First-principles data

zinc-blende NSc | SevenNet-0 (machine-learned potential) | volume 14.7 Å³/atom; vs observed: NSc (Fm-3m): volume 10.94 Å³/atom (diffraction)
Cl$_8$HfV (space group P2) | PBE+D3(BJ) | volume 25.6 Å³/atom
BiIn$_2$LaO$_6$ (space group R32) | r²SCAN | volume 14.0 Å³/atom
CSi (space group Cm) | PET-OMAD-S (machine-learned potential) | volume 10.6 Å³/atom; vs observed: CSi (R3m): volume 10.33 Å³/atom (diffraction)
LaO$_6$Sr$_2$V (space group I4/m) | PBE+U | volume 14.6 Å³/atom
CHfSiW (space group R3m), -1% (0001) biaxial strain | GGA-PBEsol | volume 13.9 Å³/atom
L12 TiPt3 (space group Pm-3m) | r²SCAN | volume 15.1 Å³/atom; vs observed: volume 14.80 Å³/atom (diffraction)
rhombohedral BaO$_3$Ti (space group R3m), +2.4% (0001) biaxial strain | GGA-PBE | volume 13.9 Å³/atom; vs observed: unstrained BaO3Ti (R3m): volume 12.84 Å³/atom (diffraction)
CdMnO$_6$Ti$_2$ (space group R3) | SevenNet-0 (machine-learned potential) | volume 11.7 Å³/atom
S$_4$SnTi (space group Imma), +0.75% (100) biaxial strain | PET-OMAD-S (machine-learned potential) | volume 21.3 Å³/atom
BiLi$_2$NbO$_6$ (space group R3), +2% (0001) biaxial strain | GGA-PBEsol | volume 13.3 Å³/atom
HfZrWC (space group P-6m2) | r²SCAN | volume 16.4 Å³/atom